First-principles data

| Formula | Space group | System | Method | Result | measured |
|---|---|---|---|---|---|
| CaCdO2 | R-3m | - | PBE0 | theoretical minimum direct energy gap 4.518 eV | Cd0.5Ca0.5O (alloy, Fm-3m): optical gap 2.83 eV |
| tetragonal Hf2Co | I4/mcm | - | PET-OMat-S (machine-learned potential) | formation enthalpy -0.31 eV atom⁻¹ | - |
| rhombohedral Hf2Ti3Mn | R-3m | - | r²SCAN | D_calc 8.861 g/cm^3; ⟨dNN⟩ 2.611 Å; lattice parameter a 5.618 Å; c-axis lattice parameter 11.43 Å; average distance from the Ti site to its 6 nearest neighbors 2.706 Å | - |
| Tl2SBr3Cl3 | Fmm2 | - | PBEsol | mean electronic dielectric constant ε∞ 6.117; n∞ (orientational average) 2.473 | - |
| VNi5 | Cmmm | - | MS0 | density of states within about 0.2 eV of the Fermi energy 1.138 states/eV per atom | - |
| hexagonal Fe3PbGe2 | P-6m2 | - | r²SCAN | lowest ω_opt(Γ) (< 0 if imaginary) 92.12 cm^-1 | - |
| tetragonal Mg2ZrLi | P4/mmm | - | WC | density of states within about 0.2 eV of the Fermi energy 0.767 states/eV per atom; average vF 4.128 10⁵ m/s | - |
| Zr2TaNbGe2 | Immm | +3% biaxial strain in the (001) plane | r2SCAN+SOC | V/N 19.4 Å^3/atom | - |